{"formula": "Al1 Lu1 S2 Te1", "sg": "P3̄m1", "xc": "HSE06+D3", "average volume per atom [Å3/atom]": 25.6}
{"formula": "Ni5Ta3O12", "sg": "R-3", "xc": "r²SCAN", "average volume per atom [Å3/atom]": 10.7}
{"formula": "Ba1 Fe3 Ga3", "sg": "P2₁/m", "xc": "GGA-PBEsol", "average volume per atom [Å3/atom]": 17.4}
{"formula": "Cu1 S3 Ta1", "sg": "Pnma", "xc": "r²SCAN", "average volume per atom [Å3/atom]": 19.9, "experimental value": "volume = 19.80 Å³/atom (diffraction)"}
{"formula": "Bi3 Ga1 Mo2 O12", "sg": "P4̄", "xc": "r²SCAN", "average volume per atom [Å3/atom]": 14.1}
{"formula": "Li₃RhH(C₆H₃O₃N)(C₆H₄O₃N)₃·4H₂O", "sg": "P1", "xc": "r2SCAN+D4", "average volume per atom [Å3/atom]": 9.3}
{"formula": "cuprous phosphide", "sg": "I4̄3d", "xc": "r²SCAN", "average volume per atom [Å3/atom]": 12.7, "experimental value": "Cu3P (P63cm): volume = 12.61 Å³/atom (diffraction)"}
{"formula": "Ag1 Al8 Bi22 O48 Y1", "sg": "P1", "xc": "r2SCANh", "average volume per atom [Å3/atom]": 15.2}